Simulation summary

Compound	Symmetry	System	Functional	Remark	Result	experimental value
NbVN2	P4/mmm, No. 123	-	DFT-PBEsol	-	magnetic moment 0.19 μB/atom	-
GaTe	-	free-standing 2D crystal	DFT-PBE	-	calculated smallest direct gap 1.693 eV	-
InB5As6	Amm2, No. 38	P = 1.5 GPa	GFN1-xTB (tight binding)	doubtful: it relaxed to a cell whose proportions differ from the given one's by over 8%	calculated band gap 0.00 eV	-
B20 CoGe	-	-	PET-OMat-S (machine-learned potential)	-	volume 12.5 Å³/atom	-
ordered MgI1.25Br0.75	-	free-standing 2D crystal, biaxially strained in plane by +3%	HSE06@PBE	-	electron affinity 2.63 eV	-
ordered Cd0.5Zn0.5S0.5Se0.5	P3m1, No. 156	biaxially strained by -2.4% in the (0001) plane	Stillinger-Weber (force field)	-	volume 23.0 Å³/atom	-
CuBr2	P2_1/c, No. 14	-	DFT-PBE	-	volume 24.8 Å³/atom	CuBr2 (C2/m): volume = 25.58 Å³/atom (293 K, diffraction)
NbZrC2	Pmmn, No. 59	-	DFT-PBE	-	density of states within about 0.2 eV of the Fermi level 0.324 states/eV per atom	-
rocksalt GaN	Fm-3m, No. 225	-	DFT-PBEsol	-	calculated band gap 0.32 eV	GaN (P63mc): band gap = 3.42 eV (direct)
Ti2AlCuO6	R3, No. 146	biaxially strained by +2.4% in the (0001) plane	HSEsol	-	calculated band gap 2.25 eV	-
AlLaSc2O6	R3, No. 146	-	WC	-	calculated smallest direct gap 4.325 eV	-
TiTa2C2	R-3m, No. 166	-	DFT-PBEsol	-	density of states at the Fermi level 0.229 states/eV per atom	-
SnNiRbO4	Pnma, No. 62	-	DFT-r2SCAN	-	largest spin moment on one atom 1.900 μB	-
Ni6SrBa2P6	Immm, No. 71	-	DFT-PBE	-	magnetic moment 0.00 μB/atom	-
PrOCl	P4/nmm, No. 129	biaxially strained by +3% in the (001) plane	DFT-r2SCAN	-	calculated band gap 0.45 eV	-
TiS2	Pca21	-	DFT-HSE06	-	calculated smallest direct gap 1.296 eV	-